First-principles data

crystal  symmetry  case  functional  remark  result  measured
(010)-oriented BaRu2Ge2 surface  Fddd  7.9 Å film  r2SCAN  -  mean NN distance 2.579 Å; separation of the film's two opposite outermost atomic planes 6.479 Å; minimum interatomic distance 2.353 Å  -
(110)-oriented NbPd2 surface  I4/mmm  9.4 Å film  r2SCAN  -  mean NN distance 2.678 Å; separation of the film's two opposite outermost atomic planes 7.032 Å; minimum interatomic distance 2.653 Å  -
Mg2YSi2  P2/m  Sn_{Si} defect, 1 in 12  HSE06  -  average DOS within approximately ±0.4 eV of the Fermi level 0.264 states/eV per atom  -
Ag12SnGeS2O16  I-4m2  -  AM05  doubtful: it includes the strain energy of another functional's geometry  formation energy per atom -0.69 eV/atom  -
La2Co3Ir3Rh4  Imm2  -  r2SCAN  doubtful: it includes the strain energy of another functional's geometry  ΔH_mix relative to LaIr3Rh2 (P6/mmm) and LaCo3Rh2 (P6/mmm) 4.362 meV per atom  -
(110)-oriented FeAsTe surface  P21/c  8.2 Å film  WC  -  WF 4.62 eV  -
Ba2ZnO3  C2/c  -  HSE06  -  a-axis lattice constant 5.892 Å; lattice parameter b 11.37 Å; unit-cell parameter c 12.53 Å; ∠(a, c) of the conventional cell 93.28 deg  a = 5.833, b = 11.376, c = 12.585 Å (cell quoted from Z. Anorg. Allg. Chem. 612, on the paper's own axes)
FeAsO4  C2  Co substituting for Fe, 1 in 4  SCAN+rVV10  -  computed HOMO-LUMO energy gap ΔEHL 1.154 eV  -